DFT results

Within HSE, Ba<sub>6</sub>Sr<sub>2</sub>MgCa<sub>3</sub> [Imm2, #44] (+1.5% strain along the [100] axis, no transverse cell relaxation) is found to have a computed band gap of 0.00 eV.

TiCrN<sub>2</sub> [C2/m, #12] was studied in r2SCAN+rVV10, where its atomic volume equals 9.1 A^3/atom.

D019 Ti<sub>3</sub>Ga [P6<sub>3</sub>/mmc, #194] was studied in r²SCAN, where its calculated density equals 5.479 g/cm³, its mean nearest-neighbour (NN) spacing equals 2.784 Å, its lattice parameter along the a axis equals 5.685 Å, its c lattice constant equals 4.620 Å and its average Ga-site bond length (12 nearest neighbors) equals 2.827 Å. As measured, Ti3Ga (P63/mmc) has a = 5.75 Å (Ni3Sn type).

LaAuO<sub>3</sub> [R-3c, #167] was studied in SevenNet-l3i5 (machine-learned potential), where its atomic volume equals 14.3 A^3/atom. When LaAuO3 (Pbcm) is measured, the volume is 15.02 Å³/atom (diffraction).

Within GGA-PBEsol, Ba3Mg2As4 [C2/m] is found to have a lowest optical phonon frequency at Γ (imaginary shown as negative) of 53.80 cm^-1.

In2GaP2As [I-4m2] (+3% biaxial strain in the (001) plane) was studied in r²SCAN, where its lattice strain Δd/d<sub>0</sub> of the (001) planes equals -3.097 %.

Within DFT-LDA, ordered Mo<sub>0.25</sub>W<sub>0.75</sub>S<sub>3</sub> [P4, #75] is found to have a hole effective mass (harmonic mean over directions) of 1.095 mₑ.

Within r2SCAN+rVV10, PbCdSn2Se4 [C2/m] (+3% biaxial strain in the (010) plane, other dimensions held) is found to have a computed band gap of 0.58 eV.

Within r²SCAN, K<sub>2</sub>MoF<sub>5</sub> [P4/mmm, #123] (remark: not the ground state; doubtful: two programs disagree under PBEsol) is found to have a magnetic moment of 0.38 μB/atom.

Within r²SCAN, fluorite-type CoSi<sub>2</sub> [Fm-3m, #225] (+2% biaxial strain parallel to (111), zero out-of-plane strain) is found to have an electrical resistivity at 300 K of 10.5 μΩ-cm. When unstrained CoSi2 (Fm-3m) is measured, the resistivity is 15 μΩ cm (single crystal, 298 K, high residual resistivity from defects).

Within r²SCAN, Pt<sub>2</sub>AsTe [P-6m2, #187] is found to have an in-plane ρ<sub>0</sub> × λ (⊥ c) of 10.46 10⁻¹⁶ Ω m² and a ρλ product along [001] of 7.414 10⁻¹⁶ Ω m².

BaCuAs [P-6m2, #187] was studied in HSE, where its lowest optical phonon frequency at Γ (imaginary shown as negative) equals 98.57 cm^-1.

Cd2WMoN4 [P-6m2] was studied in r²SCAN, where its atomic volume equals 11.4 A^3/atom.

Within GGA-PBEsol, MgIr2ZnGa2 [P-3m1] is found to have a near-Fermi-level density of states (DOS, window half-width ≈ 0.2 eV) of 0.363 states/eV per atom, a free-carrier plasma energy averaged over all directions of 5.741 eV, an in-plane Drude plasma frequency of 6.311 eV, an ω<sub>p</sub> ∥ c of 4.384 eV, a bulk resistivity × MFP, directional mean of 11.04 10⁻¹⁶ Ω m² and an in-plane ρ<sub>0</sub> × λ (⊥ c) of 9.346 10⁻¹⁶ Ω m².

Ga<sub>3</sub>Al<sub>3</sub>P<sub>2</sub>Sb<sub>4</sub> [P3m1, #156] was studied in HSE, where its computed E<sub>g</sub>^dir equals 0.216 eV.

Within r²SCAN, Ga<sub>5</sub>N<sub>4</sub>As [Imm2, #44] (remark: without LO-TO splitting) is found to have a highest Γ-point phonon frequency of 652 cm^-1.

Within SevenNet-l3i5 (machine-learned potential), Au<sub>4</sub>Co<sub>3</sub> [I4/mmm, #139] is found to have a lowest optical phonon frequency at Γ (imaginary shown as negative) of 25.65 cm^-1.

Within B3PW91, Na<sub>4</sub>BaAs<sub>2</sub> [R-3m, #166] is found to have a computed E<sub>g</sub>^dir of 1.512 eV.

LaIr [P6<sub>3</sub>/mmc, #194] was studied in r²SCAN, where its atomic volume equals 25.1 A^3/atom.

Within LDA (VWN), MgZn<sub>5</sub>Te<sub>6</sub> [P-31m, #162] is found to have a near-Fermi-level density of states (DOS, window half-width ≈ 0.4 eV) of 0.361 states/eV per atom.

Within r²SCAN, ordered Al<sub>3.5</sub>Ga<sub>0.5</sub>CO<sub>4</sub> [Cm, #8] is found to have an Al–neighbour distance averaged over the 4 closest atoms of 1.837 Å and a Ga–neighbour distance averaged over the 4 closest atoms of 1.910 Å.

Within GGA-PBEsol, MgZr<sub>3</sub>N [Pmmm, #47] (ε<sub>biax</sub> = -2.4% in the (100) plane) is found to have a near-Fermi-level density of states (DOS, window half-width ≈ 0.2 eV) of 0.531 states/eV per atom, an E<sub>strain</sub> of 17.16 meV atom⁻¹ and an average in-plane normal stress (+ tensile, − compressive) of -6.506 GPa.

Li<sub>4</sub>H<sub>2</sub>O<sub>2</sub>BrCl [Pm, #6] was studied in r²SCAN (remark: without LO-TO splitting), where its highest Γ-point phonon frequency equals 3740 cm^-1.

chalcopyrite-type ZnGeP<sub>2</sub> (-1.5% biaxial strain parallel to (001), zero out-of-plane strain) was studied in HSE, where its computed band gap equals 1.88 eV. When unstrained ZnGeP2 (I-42d) is measured, the band gap is 2.2 eV.